Within r²SCAN, the (110) surface plane of Si (H-passivated thin film, t = 17.4 Å) (remark: doubtful: it includes the strain energy of another functional's geometry) is found to have a surface energy γ relative to the bulk crystal and gas-phase H<sub>2</sub> of 0.151 J/m².
Mg<sub>2</sub>HgSeTe<sub>2</sub> [Imm2] was studied in PBEsol+D3, where its computed lowest direct bandgap equals 1.154 eV.
WTaC [P3m1] was studied in GGA-PBE, where its density of electronic states g(E) within roughly 0.2 eV on either side of the Fermi level equals 0.323 states/eV per atom and its Fermi-surface average of v<sub>F</sub> equals 6.818 10⁵ m/s.
CuCa<sub>2</sub>O<sub>2</sub>Cl<sub>2</sub> [I4/mmm] was studied in GGA-PBE, where its cell volume per atom equals 16.6 Å³ per atom. Experimentally, it has a volume of 15.99 Å³/atom (diffraction).